formula, space group, system, measured, functional, remark, theoretical minimum direct band gap [eV]
WSSe, R3m, "sheet, 2 layers", "WSSe (alloy, P63/mmc): optical gap 1.77 eV (1 layer, micro-photoluminescence peak)", HSE06@PBE, -, 1.793
HfSSe, P3m1, "sheet, 3-layer stack", -, HSE06@PBE, -, 2.523
ordered Cd0.5Zn0.5Te(11-20) surface, R3m, 6.8-Å-thick slab, -, PBE0@PBE, -, 2.963
Ga2TeSe, R3m, "sheet, 3 layers", "GaTe0.5Se0.5 (alloy, monoclinic, C2/m): band gap 1.8 eV (nanostructure, photoluminescence)", HSE06@PBE, -, 1.200
RuTeTi, F-43m, -, -, HSE06, -, 1.849
ordered Sc0.5Ga0.25Al0.25N(110) surface, P4/mmm, 8.7-Å-thick slab, -, PBE, -, 0.487
ordered In0.5Ga0.5Sb(11-20) surface, P3m1, 9.1-Å-thick slab, "bulk In0.5Ga0.5Sb (alloy, F-43m): band gap 0.43 eV", PBE, -, 0.972
rocksalt PbSe(110) surface, Fm-3m, 10.9-Å-thick slab, "bulk PbSe (rocksalt, Fm-3m): smallest direct gap 0.29 eV (300 K)", PBE, -, 0.228
SSeSn, P3m1, -, -, PBE+D3(BJ), -, 0.878
ordered Sn0.5Ge0.5O2(010) surface, Cmmm, 16.4-Å-thick slab, -, HSE06@PBE, -, 2.515
AsClTi, P3m1, "sheet, 3-layer stack", -, HSEsol, -, 0.866
AlAsGaN(11-20) surface, P3m1, 7.0-Å-thick slab, -, LDA, -, 0.965
AuCuLi4Sb2(11-20) surface, R3m, 11.3-Å-thick slab, -, HSE06+D3(BJ), -, 0.442
GaK3P2(110) surface, C2/c, 14.6-Å-thick slab, -, HSE06@PBE, -, 1.841
ScAlN2, P4/mmm, "(110) surface, 8.5 Å film", -, HSE06, -, 2.551
Si3N4, -, "(0001) film, about 7 Å thick", -, r2SCAN, -, 2.330
matlockite (ClFPb), -, "(100) slab, 6.0-Å-thick slab", "bulk ClFPb (P4/nmm): optical gap 4.59 eV (single crystal, transmission edge)", HSE06@PBE, -, 4.439
GeTe4Zr, Cmc2_1, -, -, HSE06@PBE, -, 0.690
GeLaO8SiTa(100) surface, I-4m2, 6.9-Å-thick slab, -, HSE06@PBE, -, 4.891
TeZn(110) surface, -, 6.4-Å-thick slab, bulk TeZn (F-43m): band gap 2.3 eV (bulk), PBE, -, 2.258
zinc-blende HfC, F-43m, "(110) surface, 7.1 Å film", -, LDA, -, 0.328
C2PbSi(11-20) surface, R3m, 6.8-Å-thick slab, -, HSE06@PBE, "doubtful: the step to a band edge, which was taken from another method's bands, may not hold here", 0.445
ordered Mg0.5Cd0.5S0.5Se0.5(11-20) surface, R3m, 4.2-Å-thick slab, -, PBEsol, -, 2.589
O4SiZn2-II(110) surface, -, 5.0-Å-thick slab, "bulk O4SiZn2 (willemite, R-3): band gap 5.4 eV", PBEsol, -, 2.779
ordered ZnS0.5Te0.5(11-20) surface, P3m1, 8.1-Å-thick slab, -, HSE06, -, 2.949
ordered In0.5Al0.5As0.5P0.5(11-20) surface, P3m1, 8.2-Å-thick slab, -, HSE06@PBE, -, 2.412
AsIn6P2Sb3(10-10) surface, P31m, 6.7-Å-thick slab, -, PBE, -, 1.097
AgCl, -, "(001) film, ~11 Å thick", -, r2SCAN, -, 2.735
BiISe, Pnma, -, "BiISe (Pnma): smallest direct gap 1.39 eV (film, room-temperature photoluminescence peak)", r2SCAN, -, 1.891
Cd2IP3(001) surface, C2/c, 7.4-Å-thick slab, bulk Cd2IP3 (Cc): band gap 1.83 eV, PBE+D3(BJ), -, 0.349
As2Ga2InSb(11-20) surface, P3m1, 6.4-Å-thick slab, -, r2SCAN+D3(BJ), -, 0.677
AlAs2Ga2P(11-20) surface, P3m1, 7.9-Å-thick slab, -, HSE06@PBE, -, 2.153